crystal; symmetry; case; observed; method; average volume per atom [Å3/atom]
Sr24Ti7SiO40; I-4m2; -; -; r²SCANh; 15
AsBaIn; P4/nmm, No. 129; -; -; r²SCAN; 35
Al3LaO12Sr3Ta; Amm2, No. 38; -; -; r²SCAN; 11
HV4Zr2; Cm, No. 8; nonmagnetic calculation; -; r²SCAN; 15
Ag16PtSe8Sn7Te16; Pm, No. 6; -; -; r²SCAN+rVV10; 30
SrPo; P1; no spin; SrPo (Fm-3m): volume 39.23 Å³/atom (diffraction); r²SCAN; 41
Cd3Al2Se6; R3; -; -; r²SCAN+rVV10; 27
CaO8Re2; P-3m1, No. 164; -; -; r²SCAN; 19